Calculated properties

At the HSE level, the (110) surface of HfTiO4 (space group I41md) (ending in 2 O over HfTi, from the bulk band edges) shows an ionisation energy of 8.4 eV.

At the r²SCAN level, the (010) surface of DyP5 (space group P21/m) (ending in half a plane of DyP over P, from the bulk band edges) (remark: 4f levels left out) shows an ionisation energy of 4.8 eV.

At the HSE level, the (010) surface of BaCr2O7 (space group C2/c) (ending in 2 O over 2 O and Cr2O2, from the bulk band edges) shows an ionisation energy of 9.3 eV.

At the r²SCAN+rVV10 level, AgInAl4Se8(0 0 1) surface (space group No. 5) (terminated by AgAlSe2 over AlSe, from the bulk band edges) shows an ionisation energy of 6.7 eV.

At the HSE level, BeB12C2(10-14) surface (space group No. 166) (terminated by Be over 3 B, from the bulk band edges) shows an ionisation energy of 5.7 eV.

According to HSE, the (10-11) surface of MgGeF6 (space group R-3) (ending in half a plane of Mg over F, from the bulk band edges) has an ionisation energy of 12.4 eV.

At the r²SCAN+rVV10 level, the (010) surface of CsCu2Br3 (space group Cmcm) (ending in half a plane of Cu over 2 Br, from the bulk band edges) shows an ionisation energy of 5.2 eV.

At the r²SCAN level, Ba2InIrO6(2 0 -1) surface (space group No. 12) (terminated by In over Ba, from the bulk band edges) shows an ionisation energy of 3.9 eV.

According to r²SCAN, NaLuS2(0001) surface (space group No. 166) (terminated by half a layer of Na over S, from the bulk band edges) has an ionisation energy of 3.1 eV.

At the HSE level, chalcopyrite CuGaS2(1 0 2) surface (space group No. 122) (terminated by CuGaS2 over CuGaS2, from the bulk band edges) shows an ionisation energy of 6.0 eV.

In the lab, CsSnCl3 (Pm-3m) shows an ionisation energy of 6.44 eV (film, UPS aligned with DFT DOS). According to HSE, monoclinic CsSnCl3(0 1 0) surface (terminated by half a layer of Cs over SnCl, from the bulk band edges) has an ionisation energy of 5.6 eV.

According to HSE, Ba3CrO5(1 0 0) surface (space group No. 140) (terminated by Ba over 2 O, from the bulk band edges) (remark: The ionisation energy lies outside the usual range, so it may be wrong) has an ionisation energy of 2.4 eV.

According to r²SCAN, Cu2ZnSnSe2S2(0 1 0) surface (space group No. 42) (terminated by Se over 2 Cu, from the bulk band edges) has an ionisation energy of 5.5 eV.

According to HSE, the (110) surface of zinc-blende AlP (space group F-43m) (ending in AlP over AlP, from the bulk band edges) has an ionisation energy of 6.2 eV.

According to HSE, the (001) surface of BaSr2O3 (space group Immm) (ending in half a plane of BaO over Sr, from the bulk band edges) has an ionisation energy of 3.9 eV.

At the r²SCAN level, Ba3Si6O9N4(10-10) surface (space group No. 143) (terminated by O over SiO, from the bulk band edges) shows an ionisation energy of 6.2 eV.